Calculated properties

* ordered Na1.5Li0.5Mo3Se4 (P1, No. 1): DFT (r2SCAN) formation enthalpy -0.9 eV atom⁻¹
* SrLa2O4 (I-42d): hybrid DFT (HSE06) theoretical E_g^dir 5.43 eV
* sodium lithium beryllium oxide (NaLiBe3O4) (I4_1/a, No. 88), V_O (q = 0): DFT (r2SCAN) net magnetic moment of the vacancy supercell relative to the pristine supercell 0.00 Bohr magnetons
* Ti3AlGeSi4 (116) surface (I4_1/amd, No. 141): DFT (r2SCAN) surface energy per unit area 1.7 J/m2
* ordered SrGa0.5Al0.5 (P6_3/mmc, No. 194): r2SCAN+rVV10 mean formation energy of a set of vacancies 1.87 eV
* intermetallic Pd2ZnAl (110) surface (Fm-3m, No. 225): DFT (r2SCAN) surface energy per unit area 1.4 J/m2
* Zn5SbO7F (Cm): r2SCAN+U, scaled to measurement E_em(Mn²⁺) from r²SCAN+U 2.53 eV
* MgBe2(PO4)2 (C2/c, No. 15): PBE0 theoretical band-gap energy 8.4 eV
* Cs2K3Li3BaMgNi2As4S4 (P-1), neutral S vacancy: DFT (r2SCAN) net magnetic moment of the vacancy supercell relative to the pristine supercell 0.00 Bohr magnetons
* RbKNaFeF6 (F-43m): r2SCAN+U formation enthalpy -3.0 eV atom⁻¹
* W2NiPt3 (Pmmm): DFT (r2SCAN) net magnetization 0.0 μB/atom
* Ti3B4 (Immm): DFT (r2SCAN) rigidity modulus 227 GPa, Young modulus 513 GPa
* silver indium telluride (P-4m2, No. 115): r2SCAN+rVV10 formation enthalpy -0.3 eV atom⁻¹; vs experiment: AgInTe2 (I-42d): formation enthalpy -115 kJ/mol (at 298 K, by electromotive force measurements)
* platinum gallium germanide (Pt2GaGe3) (Pn-3m, No. 224), (111) surface: DFT (r2SCAN) surface energy per unit area 0.7 J/m2
* yttrium tungsten nitride (YWN3) (Pna2_1, No. 33): HSEsol net magnetization 0.0 μB/atom
* sodium nickel cobalt oxide (NaNi2CoO4) (Cmmm, No. 65), (021) surface: DFT (r2SCAN) (remark: on (021), next to Co and O) ΔE‡_diss from H2(g) (r²SCAN) 0.14 eV, r2SCAN activation energy for dissociation of adsorbed H2 0.24 eV, TS energy for H2 bond scission calculated with the r2SCAN meta-GGA 0.14 eV, adsorption energy ΔE_ads of H2 dissociated into neighboring fragments, calculated with r2SCAN -0.31 eV
* Cs4PdTe2Br2 (Cmmm, No. 65), H_i: the study of a defect (r2SCAN+rVV10, against HSE06's band edges) ΔH_f of the defect at E_F = E_VBM + E_g/2 in its most favorable growth limit 1.67 eV
* copper gallium aluminum oxide (Cu3GaAl10O18) (P1, No. 1): DFT (r2SCAN) theoretical band-gap energy 2.6 eV
* Y2Ti3O9 (Pnma): DFT (r2SCAN) formation enthalpy -3.6 eV atom⁻¹
* La3ScO6 (R-3): hybrid DFT (HSE06) theoretical band-gap energy 5.6 eV
* BaLaAg10 (Pmmm), (011) surface: DFT (r2SCAN) surface energy per unit area 0.8 J/m2
* silver gold aluminum oxide (AgAuAl2O4) (P-6m2, No. 187), N_O: r2SCAN, against HSE06's band edges acceptor transition level of the dopant relative to the valence-band maximum 0.18 eV, min(E_T − E_V, E_C − E_T) for the deepest defect level 0.18 eV
* Ti8Al4CN3 (10-10) surface (P-3m1, No. 164): DFT (r2SCAN) surface energy per unit area 1.9 J/m2
* intermetallic Au5Zn (0001) surface (R32, No. 155): DFT (r2SCAN) surface energy per unit area 0.9 J/m2